Computed values

DFT-LDA predicts that C₇H₆Cl₄N₂O₂ [#9] (at 2 GPa) has an electron effective mass of 2.85 mₑ.
HSE predicts that aluminium arsenate [#20] has a longest O–X distance (X = first-shell neighbor) of 1.746 Å.
optB86b-vdW gives Ag4Pb [C2/m] a computed band gap of 0.0 eV.
r²SCAN predicts that CoAgNi₄Al₈ [#10] has an average DOS within approximately ±0.4 eV of the Fermi level of 0.323 states/eV per atom.
GGA-PBEsol gives InTiTe₂ [#123] a magnetic moment per atom of 0.4 μ_B/atom.
rev-vdW-DF2 predicts that 1T-WS2 [P-3m1] has an atomic volume of 18 Å3/atom. Measurements on WS2 (R3m) find a volume of 17.74 Å³/atom (diffraction).
r²SCANh gives C₅H₅ClIN [#11] (-0.75% uniaxial strain along [001]) a computed band gap of 3.0 eV.
BEEF-vdW predicts that Sr₂Fe₂OSe₂F₂ [#139] (spins ferromagnetic) (remark: doubtful: it includes the strain energy of another functional's geometry) has a formation energy of -2.1 eV/atom.
MACE-MPA-0 (machine-learned potential) gives Na₂YScTe₄ [#10] (remark: without LO-TO splitting) a highest Γ-point phonon frequency of 208 1/cm.
HSE gives Ca₃TiN₃ [#63] a computed band gap of 0.0 eV.
r²SCAN predicts that Hf3Co2Zr2Si5 [Pmm2] has a computed band gap of 0.0 eV.
GGA-PBEsol predicts that NaTiHfTe4 [Cm] has an atomic volume of 30 Å3/atom.
DFT-LDA gives TaVO₅ [#26] (+1.5% biaxial strain in the (001) plane) a computed Eg^dir of 1.764 eV.
DFT-LDA gives C₂₈H₃₂CdO₉ [#5] (at 3 GPa) (remark: doubtful) a directionally averaged hole effective mass (harmonic mean) of 5.426 mₑ.
r²SCAN+rVV10 predicts that Pb₂SeBr₂ [#166] (-3.6% uniaxial strain along [1-100]) has an electron effective mass of 0.28 mₑ.
PBEsol+DMFT gives NbCo6Ti5 [Cmmm] (at 4 GPa) a max. long-lived d moment (PM state) of 0.542 μ_B, a max. d-shell μ_inst of 1.766 μ_B and a quasiparticle mass enhancement of 1.719.
GGA-PBEsol gives NpIr₂Si₂ [#129] (remark: not the ground state) a length of lattice vector a of 4.081 Å, a c-axis length of 9.812 Å, a ρ of 13.77 g cm⁻³, a mean NN distance of 2.522 Å, a shortest Np–neighbor distance in the first coordination shell of 3.093 Å and a longest Np–X distance (X = first-shell neighbor) of 3.246 Å.
BLYP predicts that TiNbPt3Al3 [Pmm2] has an average DOS within approximately ±0.2 eV of the Fermi level of 0.646 states/eV per atom.
GAM predicts that LaAlWO₆ [#149] has a computed Eg^dir of 3.106 eV.
r²SCAN predicts that NaAc₂FeSe₆ [#225] has a formation energy of -1.2 eV/atom.
PET-OMat-S+D3(BJ) (machine-learned potential) predicts that C₁₂H₁₂Br₂Cl₂CuN₂ [#2] has an atomic volume of 12 Å3/atom. Experiment gives it a volume of 12.40 Å³/atom (111 K, diffraction).
rev-vdW-DF2 gives Ti₂Ta₂Se₇Te [#6] (on the lattice of Hf2Ta2Se7Te) an average DOS within approximately ±0.4 eV of the Fermi level of 0.510 states/eV per atom.
HLE17 predicts that TaNb₂Cr₂N₅ [#44] (at 15 GPa) has an average DOS within approximately ±0.2 eV of the Fermi level of 0.413 states/eV per atom, a DOS spin polarization near EF of 8.50 % and a max. atomic spin moment ms of 3.244 μ_B.
PBEsol+SOC gives Ti₄FeAl₅ [#123] an average DOS within approximately ±0.2 eV of the Fermi level of 0.924 states/eV per atom.